According to GGA-PBE, orthorhombic YFeCu (Imma) (+2% biaxial strain in the (001) plane) has a DOS within ~0.2 eV of E_F of 1.270 states/eV per atom, an electron spin polarization in an energy window around E_F of -52.89 %, a maximum local spin moment of 1.890 μ_B, an E(ε) − E(0) of 4.585 meV atom⁻¹ and an avg. in-plane stress (+ = tension) of 1.954 GPa.
At the GGA-PBEsol level, Ta2Nb3N5 (P-6m2) (+1.6% biaxial strain in the (0001) plane) shows an E(ε) − E(0) of 12.87 meV atom⁻¹ and an avg. in-plane stress (+ = tension) of 11.93 GPa.
At the GGA-PBEsol level, orthorhombic HfTi4CN4 (Imm2) shows an average volume per atom of 9.9 Å3/atom.
In the lab, unstrained V5B2Si (I4/mcm) shows a volume of 11.38 Å³/atom (diffraction). According to GGA-PBEsol, V5B2Si (I4/mcm) (-1.2% uniaxial strain along [100]) has an average volume per atom of 10.9 Å3/atom.
Measurements on BaCl2 (Pnma) find a = 7.878, b = 4.736, c = 9.436 Å (polycrystal, 295 K, X-ray diffraction, on the paper's own axes) and a density of 3.86 g/cm³ (anhydrous). According to GGA-PBEsol, orthorhombic BaCl2 has a unit-cell parameter a of 7.781 angstrom, a lattice parameter b of 4.686 angstrom, a unit cell dimension c of 9.360 angstrom, a density ρ of 4.053 g/cm³, a ⟨d_NN⟩ of 3.088 angstrom and a minimum first-shell distance around Ba of 3.039 angstrom.
At the revTPSS level, tetragonal Sr2NbTiO6 (P4/mmm) shows a DOS within ~0.2 eV of E_F of 0.201 states/eV per atom.
According to GFN1-xTB (tight binding), tetragonal Pb4SnSe5 (I4/mmm) (+2.25% shear strain between [100] and [001]) has an E(ε) − E(0) of 0.609 meV atom⁻¹ and a shear stress τ of 0.329 GPa.
At the BLYP level, L12 NbRu3 shows a B_0 of 236 GPa.
According to LAK, hexagonal SnGe (P63/mmc) has a DOS within ~0.2 eV of E_F of 0.440 states/eV per atom.
According to r²SCAN, stannite Cu2CdSnS4 has an average volume per atom of 21.2 Å3/atom.
According to GGA-PBE, trigonal Cs3Ta2NbO9 (P-3m1) (remark: doubtful) has a hole effective mass (harmonic mean over directions) of 0.589 m0.
According to GGA-PBE, LuY2O4Cl (P4/mmm) (at 9 GPa) has a ΔV/V_0 of -11.35 %.
At the GGA-PBE level, monoclinic CoPd2Pt (Cm) shows a net magnetization of 0.73 Bohr magnetons per atom.
According to HSE, VPtSe2Te2 (Pm) has a calculated band gap of 0.00 eV.
At the GGA-PBE level, tetragonal Cd3S2Te (I-4m2) shows a G_Hill of 15.41 GPa, a VRH-averaged elastic modulus E of 41.58 GPa, an elastic stiffness constant C11 of 73.49 GPa, an elastic stiffness constant C12 of 26.56 GPa and an elastic stiffness constant C13 of 39.58 GPa.
According to GGA-PBE, L12 Fe3Ga (-0.8% uniaxial strain along [001]) has a net magnetization of 1.75 Bohr magnetons per atom.
At the SevenNet-l3i5 (machine-learned potential) level, tetragonal Ni2Cu2N (P4/mmm) (+0.8% uniaxial strain along [110]) shows an E(ε) − E(0) of 0.165 meV atom⁻¹ and a uniaxial stress (tension positive) of 0.617 GPa.
According to GGA-PBE, a sheet of W2Se3Te (+2% biaxial strain in its plane) (remark: doubtful) has a CBM depth below vacuum of 4.05 eV.
At the MACE-MPA-0 (machine-learned potential) level, tetragonal CaCo2PAs (I4mm) (remark: doubtful: it relaxed to a cell whose proportions differ from the given one's by over 8%) shows an elastic stiffness constant C44 of 29.30 GPa, a Poisson's ratio ν_H in the Hill approximation of 0.299, an isotropic aggregate V_P of 4.216 km/s, a polycrystalline transverse sound velocity of 2.258 km/s and a θ_D from elastic constants of 297.7 K.
As measured, unstrained TiO2 (phase not stated) has a band gap of 3.2 eV (bulk). According to GGA-PBEsol, TiO2 (Pnma) (+0.75% shear strain between [100] and [001]) has a calculated band gap of 3.10 eV.
At the GGA-PBE level, orthorhombic Al3PN2 (Cmc21) shows an average volume per atom of 13.2 Å3/atom.
At the GGA-PBEsol level, rhombohedral LiSn2As2 (R-3m) shows an average volume per atom of 22.8 Å3/atom.
According to PBEsol+U, BaSrMn2O6 (P-6m2) (spins alternating (0001) planes) has a maximum local spin moment of 2.916 μ_B.
According to GGA-PBE, tetragonal BaSrZr2O6 (P4/mmm) has a total-energy difference E − E_Amm2 of 0.19 meV atom⁻¹.